Calculated properties

When WFe₃ (P4/mmm) is calculated with r2SCAN, the volume is 12.6 Å³/atom.
When C₆H₁₆Cl₂GeP₂ (C2/c) is calculated with r2SCAN+rVV10, the volume is 10.4 Å³/atom. Measurements on it find a volume of 10.77 Å³/atom (120 K, diffraction).
When IrSb3 (Im-3) is calculated with r2SCAN, the volume is 25.4 Å³/atom. In the lab, IrSb3 (Im-3) shows a volume of 24.73 Å³/atom (diffraction).
We ran r2SCAN+U on TlNiOs₂O₈ (P-3) and found that its volume is 15.5 Å³/atom.
We ran r2SCAN on NiGa₄Al (I4/mcm) and found that its volume is 15.5 Å³/atom.
When NaHgIF₂ (P2₁/m) is calculated with r2SCAN+rVV10, the volume is 21.0 Å³/atom.
We ran r2SCAN on LaPtCuGe₂ (P4/nmm) and found that its volume is 18.9 Å³/atom.
When V6RhIr (Pm-3) is calculated with r2SCAN, the volume is 13.4 Å³/atom.
We ran r2SCAN on Rb₂CeU₃O₁₂ (R-3m) and found that its volume is 19.7 Å³/atom.
We ran r2SCAN+U on Np(PO4)F (Pnma) and found that its volume is 13.7 Å³/atom.
When ScNiRhPd (Pmmm) is calculated with r2SCAN, the volume is 14.4 Å³/atom.
When SrMnCl5 (C2/c) is calculated with r2SCAN+U+rVV10, the volume is 26.6 Å³/atom.